MnSbO4 [Pbcn] by r2SCAN+U → bulk modulus B<sub>0</sub> 168 GPa
CaAl2As2 [R-3m] by r²SCAN → bulk modulus B<sub>0</sub> 64 GPa
tetragonal Ta<sub>9</sub>O<sub>25</sub>As [I-4, tetragonal] by r²SCAN → bulk modulus B<sub>0</sub> 190 GPa
CuWO4 [P-1] by r²SCAN → bulk modulus B<sub>0</sub> 75 GPa [experiment: CuWO4 (triclinic cuproscheelite, P-1): bulk modulus 139 GPa (high-pressure powder x-ray diffraction)]
cubic Ba<sub>4</sub>NaB<sub>3</sub>N<sub>6</sub> [Im-3m, cubic] by r²SCAN → bulk modulus B<sub>0</sub> 68 GPa
rhombohedral Y<sub>4</sub>P<sub>2</sub>Te [R-3m, rhombohedral] by r2SCAN+rVV10 → bulk modulus B<sub>0</sub> 68 GPa
cubic intermetallic LaMgAgIn [F-43m, cubic] by r²SCAN → bulk modulus B<sub>0</sub> 57 GPa
tetragonal intermetallic MnCo<sub>5</sub>Ga<sub>4</sub> [P4/mmm, tetragonal] by r²SCAN → bulk modulus B<sub>0</sub> 177 GPa